DFT results

Sc₄TiN₅ (I4/m) by DFT-r2SCAN → r2SCAN London penetration depth λL in the clean limit, including any SOC correction 57 nm, intrinsic coherence length ξ0 (r²SCAN, SOC-corrected where applicable) 4490 nm, electron–phonon coupling constant times mean square phonon energy (r2SCAN, including any spin–orbit correction) 748 meV², Allen-Dynes logarithmic average frequency ωln (r2SCAN, any SOC correction included) 38.9 meV
Cu₃In₂GaSe₆ (C2), (100) surface plane by DFT-r2SCAN → γ_surf 0.69 J m-2
strontium orthoplumbate (Cmce) by HISS → calculated Eg (HISS) 3.19 eV, calculated HISS minimum direct gap minus fundamental gap 0.02 eV [lab value: Sr2PbO4 (orthorhombic Pbam): band gap = 1.75 eV (powder, 300 K, UV-Vis diffuse reflectance)]
Sr₅NbN₅ (Pbcm) by DFT-r2SCAN → LTC in the direction of easiest heat flow at 300 K from the phonon Boltzmann equation at the r2SCAN level 2.99 W/mK
Nb3SiC (Cmcm) by r2SCAN+rVV10 → mass density 7.39 g/cc, decomposition energy (negative if stable) -2 meV per atom, cohesive energy (E_coh) 7.30 eV per atom, DOS(EF) 0.44 per eV per atom
Hf4CoGa (P4/nbm) by r2SCAN, for the best-conducting or the mean polarisation (remark: above a zero of ε1 at 3.69 eV that is too damped to count) → lowest plasmon energy for the electric field along the most conductive direction or averaged over directions 8.14 eV
Hg₂Cd₂ZnTe₅ (I4̄m2) by r2SCAN+rVV10 → mass density 6.63 g/cc, decomposition energy (negative if stable) 11 meV per atom, cohesive energy (E_coh) 2.20 eV per atom
Cu₂CdSiSe₂S₂ (Pmn2₁), (230) surface plane by DFT-r2SCAN → γ_surf 0.36 J m-2
Pr₄N₃ (R3̄m), (011̄8) surface plane by DFT-r2SCAN → γ_surf 0.82 J m-2
CaMn2Ge2 (I4/mmm), (103) surface by DFT-r2SCAN → γ_surf 0.99 J m-2
Bi2MgSnO6 (R3), gap: HSE06, wavelength: 589, thickness: 500 by r2SCAN with independent particles and HSE06's gap, where absorption reaches 1 per μm (remark: by direct transitions alone, 0.22 eV above the indirect gap) → photon energy at α = 1 × 10⁴ cm⁻¹ 4.57 eV
Ti₁₀In₃Sb₃ (P6̄2m) by DFT-r2SCAN → calculated E_gap 0.00 eV
EuCo₉Si₂ (I4₁/amd) by DFT-r2SCAN → mass density 8.26 g/cc, decomposition energy (negative if stable) 95 meV per atom, cohesive energy (E_coh) 4.65 eV per atom, DOS(EF) 0.88 per eV per atom
Tm₃PbC (Pm3̄m) by phonons alone in r2SCAN, at 300 K → r2SCAN electron mean free path at 300 K 6.7 nm
RbCaSb (P4/nmm) by DFT-r2SCAN → modulus of rigidity (G) 10 GPa, modulus of elasticity in tension 26 GPa
magnesium silicide (Fm3̄m) by r2SCANh → atomic volume 21.2 Å3/atom [lab value: volume = 21.34 Å³/atom (diffraction)]
HfTaC₂ (I4₁/amd) by DFT-r2SCAN → mass density 13.59 g/cc, decomposition energy (negative if stable) 15 meV per atom, cohesive energy (E_coh) 8.30 eV per atom, DOS(EF) 0.26 per eV per atom [lab value: Ta0.5Hf0.5C (alloy, rock salt, Fm-3m): density = 13.6 g/cm³ (X-ray diffraction)]
PrTa3O9 (P21/m) by DFT-r2SCAN → ΔHf -3.29 eV per atom
BaSn₃O₄ (P6̄2c) by DFT-r2SCAN → LTC in the direction of easiest heat flow at 300 K from the phonon Boltzmann equation at the r2SCAN level 6.92 W/mK
β-tantalum oxynitride by r2SCAN, from the elastic constants → longitudinal elastic wave velocity of the polycrystalline aggregate 6.63 km/s, polycrystalline transverse sound velocity 3.60 km/s, Debye temperature θD calculated from elastic constants 539 K
BaSrZrNbO₆ (F4̄3m), (100) surface plane by DFT-r2SCAN → γ_surf 1.20 J m-2
LiCuIn₂Te₄ (I4̄) by DFT-r2SCAN → calculated Kane energy at the minimum direct band gap 7.86 eV
Sr₂Zn₃Ge (Pmm2), wavelength: 1000, thickness: 10 by r2SCAN, for the best-conducting or the mean polarisation (remark: above a zero of ε1 at 0.97 eV that is too damped to count) → lowest plasmon energy for the electric field along the most conductive direction or averaged over directions 2.76 eV
KNaSmTaO₅ (P4/nmm) by DFT-HSE06 (remark: 4f levels left out) → calculated min. direct gap 5.08 eV
NdGeSi (Imma) by DFT-r2SCAN → width of the energy window where the principal components of Re ε differ in sign 0.00 eV, C* value in CIELAB colour space 4, lightness in CIE L*a*b* colour space 81, CIELAB a* 1, b* value 4, smallest eigenvalue of the plasma frequency tensor 3.99 eV
CsTbO2 (P63/mmc) by r2SCAN+rVV10 → mass density 7.30 g/cc, decomposition energy (negative if stable) -61 meV per atom
Y₂InSn₃ (Amm2), (113) surface plane by DFT-r2SCAN → γ_surf 0.83 J m-2
Ba2CuSn3 (Fmmm) by DFT-r2SCAN → net magnetic moment μ 0.00 μ_B/atom
DyRuB₂ (Pnma), (210) surface plane by DFT-r2SCAN → E_vac − EF 3.93 eV
K₂LiBO₃ (C2) by DFT-r2SCAN → atomic volume 13.5 Å3/atom [lab value: volume = 13.66 Å³/atom (diffraction)]
Fe₇Ni₃ (C2/m), (112̄) surface plane by DFT-r2SCAN → E_vac − EF 4.78 eV
Mg₃ReN₄ (Pmn2₁) by DFT-r2SCAN → net magnetic moment μ 0.12 μ_B/atom